First-principles data

Crystal  Space group  Case  lab value  Theory  Remark  Result
B1 hafnium carbide  -  -  -  GGA-PBEsol  -  V/N 12.2 A^3/atom
Ti2InC  P63/mmc  -  density 6.2 g/cm³ (theoretical density from lattice parameters), a = 3.134, c = 14.077 Å (polycrystal, X-ray diffraction)  GGA-PBEsol  -  theoretical density 6.298 g/cm^3; average nearest-neighbour interatomic distance 2.330 Å; lattice parameter a 3.108 Å; lattice parameter c 14.03 Å; average distance from the In site to its 12 nearest neighbors 3.054 Å
antiperovskite potassium auride oxide  -  (001)-plane biaxial strain: -1.5%, cell clamped out of plane  -  mBJ  doubtful  hole conductivity effective mass (directional harmonic mean) 2.117 m0
TlSr  Pm-3m, no. 221  -  volume 32.58 Å³/atom (diffraction)  PET-OMAD-S (machine-learned potential)  -  V/N 32.7 A^3/atom
lanthanum aluminate (LaAlO3)  P-6m2, no. 187  -  -  GGA-PBEsol  without LO-TO splitting  highest phonon wavenumber at q = 0 (without LO–TO splitting) 704 cm^-1
CsNaS  P4/nmm  at 0.5 GPa  -  GGA-PBEsol  -  electron band mass 0.38 m0
AlB2-type tantalum diboride  P6/mmm, no. 191  -  -  GGA-PBEsol  -  product of resistivity and electron mean free path in the ab plane 5.866 10⁻¹⁶ Ω m²; ρ0 × λ (∥ c) 5.668 10⁻¹⁶ Ω m²
ZrHf3N4  P-6m2, no. 187  -  -  SevenNet-0 (machine-learned potential)  -  lowest q = 0 optical phonon frequency ν_opt (minus sign if imaginary) 78.29 cm^-1